Calculated properties

Compound; Symmetry; System; Functional; Remark; Result; experiment
BaBiMnP; I4/mmm; -; DFT-PBE; not the ground state; "N(E) within ~0.2 eV of EF 0.667 states/eV per atom; spin polarisation near the Fermi level -11.98 %; highest spin moment of any atom 3.391 μB"; -
Sr2SnTiO6; Fm-3m; -; GLLB-SC; -; calculated minimum direct energy gap 5.588 eV; -
copper(II) oxide (CuO); P4_2/mmc; +3% biaxial strain in the (001) plane, other dimensions held; vdW-DF-cx; -; "N(E) within ~0.2 eV of EF 0.540 states/eV per atom; average vF 3.071 10⁵ m/s; strain energy Es 15.65 meV/atom; average in-plane normal stress (+ tensile, − compressive) 7.523 GPa"; -
ordered Si1.5Ge1.5N4; Pm; -0.75% biaxial strain in the (001) plane; DFT-PBE; -; calculated minimum direct energy gap 3.639 eV; -
ordered Mg0.25Cd0.5Zn0.25S; Pm; -; HSE06@PBE; -; calculated minimum direct energy gap 2.755 eV; -
CdPbSeTe; R3m; -; DFT-PBEsol; without LO-TO splitting; highest optical phonon frequency at Γ 131 cm^-1; -
strontium disilicide (SrSi2); P4_132; -1.5% biaxial strain in the (111) plane; DFT (r2SCAN); -; "lattice parameter a 6.489 Å; mass per unit volume 3.496 g/cm^3; mean distance to the closest neighbouring atom 2.650 Å; shortest center-to-vertex distance in the Sr coordination polyhedron 3.214 Å; longest Sr–neighbour distance in the first coordination sphere 3.383 Å; lattice strain perpendicular to the (111) planes 0.714 %"; "unstrained SrSi2 (SrSi2 type, P4332): a = 6.54 Å; unstrained SrSi2 (cubic, P4332): density 3.35 g/cm³"
tetragonal CsO2; I4/mmm; -2.4% biaxial strain in the (001) plane; PET-OMAD-S (machine-learned potential); -; lowest zone-centre optic mode frequency (negative when imaginary) 142.8 cm^-1; -
GeSi3; Pmn21; +3% biaxial strain in the (010) plane; DFT-PBEsol; -; calculated Eg 0.24 eV; -
CdSe6SnW6; P-6; -; PET-OMat-S (machine-learned potential); -; lowest zone-centre optic mode frequency (negative when imaginary) 26.77 cm^-1; -
Heusler MnCo2Si; Fm-3m; at 7.5 GPa; WC; -; "N(E) within ~0.2 eV of EF 0.296 states/eV per atom; average vF 5.216 10⁵ m/s; spin polarisation near the Fermi level 96.02 %; highest spin moment of any atom 2.832 μB"; MnCo2Si (L21, Fm-3m) at ambient pressure: ordered moment 3.6 μB (for Mn)
Li3SSbTe3; R3m; -; DFT-PBE; -; lowest zone-centre optic mode frequency (negative when imaginary) 35.91 cm^-1; -
NaNbSe2; P63/mmc; +2.4% biaxial strain in the (0001) plane; vdW-DF-cx; -; calculated Eg 0.56 eV; -
BGaP2; P-4m2; -; hybrid DFT (HSE06); -; calculated Eg 1.02 eV; -
cubic Laves phase yttrium dialuminide; -; on the lattice of LuAl2; DFT-PBEsol; without LO-TO splitting; highest optical phonon frequency at Γ 433 cm^-1; -
Sn2GeSi5; P-42m; -; DFT-PBEsol; without LO-TO splitting; highest optical phonon frequency at Γ 434 cm^-1; -
rammelsbergite (nickel diarsenide); -; +1.6% biaxial strain in the (001) plane; DFT (r2SCAN); -; V/N 16.5 Å3/atom; unstrained NiAs2 (Pnnm): volume 16.29 Å³/atom (diffraction)
Au4InBi; R3; -; PET-MAD-S 1.6 (machine-learned potential); -; V/N 20.9 Å3/atom; -
rock-salt boron monophosphide; -; -; DFT-PBE; -; formation energy from the elements 0.64 eV/atom; BP (cubic, F-43m): formation enthalpy -115.5 kJ/mol (298 K)
cubic perovskite lanthanum aluminum oxide; -; +2% biaxial strain in the (111) plane, other dimensions held; DFT-PBEsol; -; average electron effective mass 0.56 m0; -
Ge2Ni2Th; I4/mmm; +0.75% biaxial strain in the (001) plane; DFT (r2SCAN); -; V/N 16.9 Å3/atom; -
indium(III) nitride (InN); -; +2% biaxial strain in the (0001) plane; DFT-PBEsol; -; lowest zone-centre optic mode frequency (negative when imaginary) 88.07 cm^-1; -
CoLa2O6Ti; Fm-3m; -; DFT-PBEsol; doubtful; V/N 11.4 Å3/atom; -
ordered AlP0.5As0.5; R3m; -1.2% biaxial strain in the (0001) plane; PET-MAD-S 1.6 (machine-learned potential); -; lowest zone-centre optic mode frequency (negative when imaginary) 89.52 cm^-1; -
ordered Ga0.25Sc0.75N; P4/mmm; -; DFT-PBE; -; "Voigt–Reuss–Hill shear modulus 139.8 GPa; Hill Young's modulus EH 338.6 GPa; elastic constant C11 398.0 GPa; elastic constant C12 61.79 GPa; elastic constant C13 123.5 GPa"; -
Cu2TiPd; P4/mmm; -; DFT-PBEsol; -; "N(E) within ~0.2 eV of EF 1.455 states/eV per atom; average vF 1.840 10⁵ m/s; spin polarisation near the Fermi level 24.49 %; highest spin moment of any atom 0.523 μB"; -
CoMn2Ni12Pd; I4/mmm; -; DFT-PBEsol; -; formation energy from the elements -0.02 eV/atom; -
MoO8ReW2; -; two-dimensional (2D) nanosheet; DFT-PBEsol; -; N(E) within ~0.2 eV of EF 0.338 states/eV per atom; -
ordered Zr0.5Hf0.5N; Pmmn; -; RPBE; -; N(E) within ~0.2 eV of EF 0.315 states/eV per atom; -
CuNi; Cmmm; -; DFT (r2SCAN); -; average vF 3.448 10⁵ m/s; -
gamma-trisilicon tetranitride; Fd-3m; -; WC; -; energy relative to the P63/m phase 85.47 meV/atom; -
CaCuO12V4; P-1; +1.5% biaxial strain in the (001) plane; DFT-PBE; -; V/N 14.3 Å3/atom; -